First-principles data

monoclinic ordered NiGe₀.₅Si₀.₅ (P2₁, #4), -2.4% biaxial strain in the (001) plane by PET-OMat-S (machine-learned potential) → mean atomic volume 12.3 Å³/atom
trigonal NbMoN₂ (P3̄m1, #164) by PET-MAD-S 1.6 (machine-learned potential) → incompressibility 300 GPa
hexagonal ordered In₀.₂₅Sc₀.₇₅N (P6̄m2, #187) by revPBE → calculated direct gap Eg,dir 1.392 eV
1:2 ordered perovskite barium magnesium niobium oxide, at 7.5 GPa by r²SCAN → average electron effective mass 0.75 mₑ
cubic diamond (carbon) by rSCAN → incompressibility 456 GPa; vs lab value: bulk modulus 460 GPa (diamond)
tetragonal Ba₂YCu₃O₈ (P4/mmm, #123), -3% biaxial strain in the (001) plane, other dimensions held by r²SCAN → E(ε) − E(0) 30.48 meV/atom, average in-plane stress (σxx + σyy)/2 (tensile > 0) -14.29 GPa
ZrTiSe4 (I-4m2), +3% uniaxial strain along [100] by GFN1-xTB (tight binding) → mean atomic volume 23.7 Å³/atom; vs lab value: unstrained ZrTiSe4 (P2/m): volume 23.13 Å³/atom (diffraction)
trigonal LaLuSc₂O₆ (P3̄m1, #164), +1% biaxial strain in the (0001) plane by r²SCAN → length of lattice vector a 3.677 angstrom, c 12.19 angstrom, density ρ 5.815 g/cm3, average nearest-neighbor distance ⟨dNN⟩ 2.114 angstrom, shortest Sc–X distance (X in the first shell) 2.018 angstrom, longest Sc bond length in the first coordination shell 2.123 angstrom
orthorhombic TiTaSi₂ (Pmmm, #47), on the lattice of TiVSi2 by PET-MAD-S 1.6 (machine-learned potential) → lowest optical-branch frequency at the BZ center (negative for an imaginary mode) 107.4 cm-1
wurtzite zinc monosulfide (P6₃mc, #186), -3.6% biaxial strain in the (11-20) plane, other dimensions held by PET-OMat-S (machine-learned potential) → E(ε) − E(0) 29.17 meV/atom, average in-plane stress (σxx + σyy)/2 (tensile > 0) -6.792 GPa
tetragonal NaMo₂O₄ (I4₁/amd, #141) by WC → maximum local spin moment 1.289 Bohr magnetons
hexagonal Mo₃TlTe₃ (P6₃/m, #176), -1.6% uniaxial strain along [0001] by PET-MAD-S 1.6 (machine-learned potential) → mean atomic volume 26.8 Å³/atom; vs lab value: unstrained Mo3TlTe3 (P63/m): volume 25.20 Å³/atom (diffraction)
rhombohedral K₂CdSe₂O₆ (R3̄m, #166), -1% biaxial strain in the (0001) plane by PBE (remark: without LO-TO splitting) → top zone-centre optical mode 781 cm-1
tetragonal KCuH₃ (I4/mcm, #140), -2.4% uniaxial strain along [110] by PET-OMat-S+D3(BJ) (machine-learned potential) (remark: doubtful: the cells may differ in a second way, such as a distortion that only some of them made, so their differences needn't come from the stated change; without LO-TO splitting) → top zone-centre optical mode 1533 cm-1
trigonal Cu₂InAlO₄ (P3̄m1, #164) by SevenNet-l3i5 (machine-learned potential) → mean atomic volume 12.1 Å³/atom
monoclinic Na₄B₂O₅ (C2/c, #15), +1% biaxial strain in the (100) plane by PBE → E(ε) − E(0) 0.385 meV/atom, average in-plane stress (σxx + σyy)/2 (tensile > 0) 0.706 GPa
Ga5ScN6 (P3m1), on the lattice of Ga5AlN6 by r²SCAN0 → calculated direct gap Eg,dir 4.440 eV
CdSiP2 (I-42d) by PBEsol → density ρ 4.020 g/cm3, average nearest-neighbor distance ⟨dNN⟩ 2.325 angstrom, length of lattice vector a 5.644 angstrom, c 10.50 angstrom, average distance from the P site to its 4 nearest neighbors 2.396 angstrom; vs lab value: density 4 g/cm³ (chalcopyrite), a = 5.678, c = 10.431 Å (chalcopyrite, 298 K)
trigonal ordered Ge₁.₅Si₁.₅N₄ (P31c, #159), +3% biaxial strain in the (0001) plane by r²SCAN → average electron effective mass 0.34 mₑ
tetragonal Ca₂CrO₄ (I4/mmm, #139), +3% biaxial strain in the (001) plane, other dimensions held by PBE → average nearest-neighbor distance ⟨dNN⟩ 2.041 angstrom, shortest Ca–X distance (X in the first shell) 2.302 angstrom, longest Ca bond length in the first coordination shell 2.302 angstrom
Heusler TiCo₂Sn (Fm3̄m, #225) by SevenNet-0 (machine-learned potential) → incompressibility 164 GPa
Pb3TeO6 (Cmcm) by r²SCAN → average electron effective mass 0.54 mₑ
monoclinic ZrPt₂NiSi₄ (Pm, #6) by PBEsol → shortest Zr–X distance (X in the first shell) 2.578 angstrom, longest Zr bond length in the first coordination shell 2.982 angstrom
monoclinic CoNiSi₂ (P2₁, #4), -3% uniaxial strain along [100], other dimensions held by PBEsol → average nearest-neighbor distance ⟨dNN⟩ 2.290 angstrom, shortest Ni–X distance (X in the first shell) 2.294 angstrom, longest Ni bond length in the first coordination shell 2.723 angstrom
willemite-II trisilicon tetranitride by LDA → calculated band-gap energy 3.89 eV; vs lab value: Si3N4 (amorphous): band gap 5.0 eV (approximate value)
cubic LiNiAl₂ (Fm3̄m, #225), at 2 GPa by LDA (remark: without LO-TO splitting) → top zone-centre optical mode 506 cm-1
Pb2Ti2N3F3 (Pmmm) by PBE → density ρ 7.511 g/cm3, average nearest-neighbor distance ⟨dNN⟩ 2.176 angstrom, length of lattice vector a 3.977 angstrom, cell length b 4.003 angstrom, c 8.460 angstrom, average distance from the Ti site to its 6 nearest neighbors 2.052 angstrom
B1 hafnium(IV) carbide, +2% biaxial strain in the (001) plane by PBEsol → D(E) averaged from about 0.2 eV below to about 0.2 eV above EF 0.143 states/eV per atom, E(ε) − E(0) 17.04 meV/atom, average in-plane stress (σxx + σyy)/2 (tensile > 0) 10.89 GPa
GaAl2As3 (Imm2), at 3 GPa by LDA → mean atomic volume 21.6 Å³/atom
monoclinic MoCrSi₂ (P2₁, #4), +1.6% biaxial strain in the (100) plane, other dimensions held by r²SCAN → average nearest-neighbor distance ⟨dNN⟩ 2.384 angstrom, shortest Cr–X distance (X in the first shell) 2.339 angstrom, longest Cr bond length in the first coordination shell 2.979 angstrom
monoclinic MoRuSe₂Te₂ (P2/m, #10) by PBE → mean atomic volume 21.8 Å³/atom
SnPbGe2Si16 (Pm), +1.5% biaxial strain in the (001) plane by PBE → E(ε) − E(0) 5.375 meV/atom, average in-plane stress (σxx + σyy)/2 (tensile > 0) 2.538 GPa